DFT results

Ni6BSi2 (P-62m) (+0.8% uniaxial strain along [0001]) was studied in DFT (PBEsol), where its cell volume per atom equals 10.0 Å³/atom. Experiment gives unstrained Ni6BSi2 (P-62m) a volume of 10.38 Å³/atom (diffraction).
Within MACE-MPA-0 (machine-learned potential), BaSi$_{6}$N$_{8}$ (Imm2, No. 44) is found to have a cell volume per atom of 12.3 Å³/atom.
Ag6InSi (P4/mmm) (+1% biaxial strain in the (001) plane) was studied in PET-OMat-S (machine-learned potential), where its cell volume per atom equals 18.1 Å³/atom.
Hf$_{3}$Nb$_{2}$O$_{10}$ (I4/mmm, No. 139) (-2.4% biaxial strain parallel to (001)) was studied in DFT (PBEsol), where its cell volume per atom equals 10.0 Å³/atom.
InSc$_{3}$N$_{4}$ (Pmm2, No. 25) (+1% biaxial strain parallel to (001)) was studied in DFT (r2SCAN), where its cell volume per atom equals 13.8 Å³/atom.
cubic perovskite NaTaO$_{3}$ was studied in r2SCAN+D3(BJ)-ATM+SOC, where its cell volume per atom equals 12.2 Å³/atom. Measurements on NaTaO3 (Pm-3m) find a volume of 12.15 Å³/atom (diffraction).
CdZn$_{3}$S$_{4}$ (P$\bar{4}$3m, No. 215) was studied in rev-vdW-DF2, where its cell volume per atom equals 21.4 Å³/atom.
antiperovskite Cr$_{3}$GaN (+2% biaxial strain parallel to (001)) was studied in DFT (PBEsol), where its cell volume per atom equals 11.1 Å³/atom.